DFT results

At the PET-OMAD-S (machine-learned potential) level, C$_{8}$GeSi$_{7}$ in Pm shows a lowest q = 0 optical phonon frequency ν$_{opt}$ (minus sign if imaginary) of 153.3 cm-1.
At the PET-OMat-S (machine-learned potential) level, Ta3W4Ag in Pm (at 15 GPa) shows an atomic volume of 16.0 Å3/atom.
At the DFT-LDA level, LaNaO$_{6}$Sn$_{2}$ in Fm$\bar{3}$m (pressurized to 7.5 GPa) (remark: doubtful) shows a hole effective mass (harmonic mean over directions) of 1.118 m_0.
At the DFT (PBEsol) level, Al$_{2}$AsBSb$_{2}$ in Cm shows a shear modulus (VRH average) of 42.19 GPa, a Young's modulus E in the Hill approximation of 105.8 GPa, a Poisson's ratio (Hill) of 0.254, a Vickers hardness (empirical model) of 6.370 GPa and a longitudinal wave speed c$_{L}$ in a polycrystal of 5.270 km s⁻¹.
According to DFT (PBE), AsIn$_{8}$P$_{7}$ in Cm (biaxial ε$_{∥}$ = -1%, (010) plane) has an atomic volume of 26.5 Å3/atom.
According to DFT-LDA, MnO$_{2}$Se$_{2}$Ta in Cmmm has an electronic density of states near the Fermi level (within about 0.4 eV) of 0.318 states/eV per atom and a maximum local spin moment of 3.558 μ_B.
At the MACE-MPA-0 (machine-learned potential) level, Zr2SnGeO8 in I-42m shows an elastic constant C$_{44}$ of 40.86 GPa.
According to DFT (PBEsol), Heusler MnNi$_{2}$Sn (remark: doubtful: it includes the strain energy of another functional's geometry) has an E$_{form}$ of -0.15 eV per atom. As measured, MnNi2Sn (Fm-3m) has a formation enthalpy of -118.8 kJ/mol (298 K, direct reaction calorimetry).
According to EAM (force field), CoFeNiPd in Pmmm (-3% axial strain along [100] at fixed cross-section) has an energy difference ΔE with respect to the unstrained lattice of 6.706 meV/atom and a stress along the uniaxial loading direction (positive for tension) of -5.913 GPa.
At the AM05 level, Co$_{2}$FePt in Pmm2 (+2.4% axial strain along [010] at fixed cross-section) shows a magnetic moment per atom of 1.58 Bohr magnetons per atom.
At the DFT (PBE) level, KMnS2 in C2/c (-0.8% uniaxial strain along [100]) shows a magnetic moment per atom of 0.50 Bohr magnetons per atom.
At the SevenNet-0 (machine-learned potential) level, AlAs$_{6}$Ga$_{5}$ in Cm shows a lowest q = 0 optical phonon frequency ν$_{opt}$ (minus sign if imaginary) of 58.32 cm-1.
At the DFT (PBE) level, TiW$_{2}$ in Cmmm (biaxial ε$_{∥}$ = +0.75%, (001) plane) shows a computed E$_{g}$ of 0.00 eV.
At the PET-OMAD-S (machine-learned potential) level, Ag$_{2}$CuSn in Pmm2 (biaxial ε$_{∥}$ = +0.8%, (001) plane) shows an atomic volume of 16.9 Å3/atom.
At the DFT (PBE) level, As$_{2}$Ni$_{2}$Sr in I4/mmm (+2.4% biaxial strain parallel to (001), zero out-of-plane strain) shows an electronic density of states near the Fermi level (within about 0.2 eV) of 0.641 states/eV per atom, an energy difference ΔE with respect to the unstrained lattice of 11.36 meV/atom and a ⟨σ$_{∥}$⟩ (tension positive) of 4.013 GPa.
According to PBE+D3(BJ), Mg$_{2}$SbSe$_{2}$ in P6$_{3}$/mmc (keeping the Mg$_{2}$SbTe$_{2}$ lattice) (remark: doubtful) has an electronic density of states near the Fermi level (within about 0.2 eV) of 1.059 states/eV per atom.
According to DFT (PBEsol), Hf$_{2}$N$_{4}$NbTa in Pmm2 has a density of 13.08 g cm⁻³, an average nearest-neighbor distance ⟨d$_{NN}$⟩ of 2.207 Å, a cell parameter a of 3.032 Å, a b-axis length of 5.463 Å and a unit-cell parameter c of 5.266 Å.
According to r2SCAN meta-GGA, barium titanate (BaTiO$_{3}$) in I4/m (biaxial ε$_{∥}$ = -2%, (001) plane) has a computed minimum vertical band gap of 3.073 eV. As measured, unstrained BaTiO3 (tetragonal, P4mm) has a smallest direct gap of 3.13 eV (single crystal, 298 K, from k^2 extrapolation, optical absorption edge).
According to DFT (PBE), C$_{5}$Ge$_{3}$Pb$_{2}$ in C2 has a conduction-band effective mass of 0.10 m_0.
At the PBE+D3(BJ) level, NbS$_{4}$W in Cm (+2.4% biaxial strain parallel to (100), zero out-of-plane strain) shows an average nearest-neighbor distance ⟨d$_{NN}$⟩ of 2.432 Å, a shortest S–neighbor distance in the first coordination shell of 2.419 Å and a maximum first-shell bond length around sulfur of 2.491 Å.
At the DFT-LDA level, S$_{5}$Se$_{3}$W$_{4}$ in Pm (biaxial ε$_{∥}$ = +1%, (001) plane) shows a hole effective mass (harmonic mean over directions) of 0.716 m_0.
According to DFT (PBEsol), BiSb in P2/c (-1% biaxial strain in the (001) plane) has an atomic volume of 31.7 Å3/atom.
According to r2SCAN meta-GGA, Al$_{2}$As$_{5}$B$_{2}$Ga in Imm2 (-3% axial strain along [100] at fixed cross-section) has a hole effective mass (harmonic mean over directions) of 0.255 m_0, an energy difference ΔE with respect to the unstrained lattice of 10.21 meV/atom and a stress along the uniaxial loading direction (positive for tension) of -5.957 GPa.
At the DFT (PBEsol) level, F$_{5}$W$_{2}$ in C2/c shows an atomic volume of 13.4 Å3/atom.